{"formula": "Hf₂TiS₅Se", "sg": "Cm", "xc": "rVV10", "cell volume per atom [Å3/atom]": 22.2}
{"formula": "InSn", "sg": "P4/mmm", "case": "at 1 GPa", "xc": "DFT-PBEsol", "cell volume per atom [Å3/atom]": 25.6}
{"formula": "AcKSe2", "sg": "R-3m", "case": "-2% biaxial strain in the (0001) plane", "xc": "r2SCAN+D3(BJ)", "cell volume per atom [Å3/atom]": 33.2}
{"formula": "CsAg2Cl2I", "sg": "P21/m", "xc": "DFT-HSE06", "cell volume per atom [Å3/atom]": 35.9}
{"formula": "YCu2Ga2", "sg": "I4/mmm", "xc": "WC", "cell volume per atom [Å3/atom]": 16.7}
{"formula": "ZrInZn₂", "sg": "I4̄m2", "xc": "DFT-HSE06", "cell volume per atom [Å3/atom]": 19.0}
{"formula": "Hg₂V₂O₇", "sg": "C2/m", "xc": "DFT-r2SCAN", "cell volume per atom [Å3/atom]": 14.8, "measured": "Hg2V2O7 (Pnma): volume 12.73 Å³/atom (diffraction)"}
{"formula": "MgYSn2", "sg": "P4/mmm", "xc": "DFT-PBEsol", "cell volume per atom [Å3/atom]": 23.9}
{"formula": "Rb₄KH₅", "sg": "R3̄m", "xc": "DFT-HSE06", "cell volume per atom [Å3/atom]": 26.4}
{"formula": "YRu2SiP", "sg": "I4mm", "xc": "TM", "cell volume per atom [Å3/atom]": 15.8}
{"formula": "BeAgAuGeS4", "sg": "I-4", "xc": "DFT (LDA)", "cell volume per atom [Å3/atom]": 18.7}
{"formula": "Mg₂PAt", "sg": "I4̄2d", "xc": "PET-MAD-S 1.6+D3(BJ) (machine-learned potential)", "cell volume per atom [Å3/atom]": 30.9}
{"formula": "MgCd2HgTe4", "sg": "P-42m", "case": "at 3 GPa", "xc": "DFT-PBEsol", "cell volume per atom [Å3/atom]": 31.9}
{"formula": "CdInGaSe₂Te₂", "sg": "C2", "case": "-2.4% strain applied along the [001] axis", "xc": "r2SCAN+SOC", "cell volume per atom [Å3/atom]": 31.3}
{"formula": "Cu2NiSiO4", "sg": "P2/m", "case": "+0.8% uniaxial strain along [001]", "xc": "PBE0", "cell volume per atom [Å3/atom]": 10.1}
{"formula": "IrAsTe", "sg": "Pmn2₁", "xc": "PET-OMAD-S (machine-learned potential)", "cell volume per atom [Å3/atom]": 20.5}
{"formula": "Ir4P4Te3S", "sg": "R3", "case": "-3% biaxial strain in the (0001) plane", "xc": "MACE-MPA-0 (machine-learned potential)", "cell volume per atom [Å3/atom]": 17.5}
{"formula": "PbO2", "sg": "Pnma", "xc": "SevenNet-l3i5 (machine-learned potential)", "cell volume per atom [Å3/atom]": 14.0, "measured": "PbO2 (P42/mnm): volume 13.87 Å³/atom (diffraction)"}
{"formula": "MgZn4O5", "sg": "I-4", "xc": "DFT-r2SCAN", "cell volume per atom [Å3/atom]": 11.8}
{"formula": "FrBiCl₆", "sg": "R3̄", "xc": "PET-MAD-S 1.6 (machine-learned potential)", "cell volume per atom [Å3/atom]": 31.5}
{"formula": "CaMgVI₆", "sg": "P312", "case": "(0001) biaxial strain, ε = -1%", "xc": "MACE-MPA-0+D3(BJ) (machine-learned potential)", "cell volume per atom [Å3/atom]": 35.4}
{"formula": "Y₃PdAg₂", "sg": "P3̄m1", "xc": "DFT-HSE06", "cell volume per atom [Å3/atom]": 23.3}
{"formula": "SrMgZn₂Ga₂", "sg": "P3̄m1", "xc": "r2SCAN+SOC", "cell volume per atom [Å3/atom]": 20.6}
{"formula": "LaCuAl₆", "sg": "P4/mmm", "xc": "PET-MAD-S 1.6 (machine-learned potential)", "cell volume per atom [Å3/atom]": 19.1}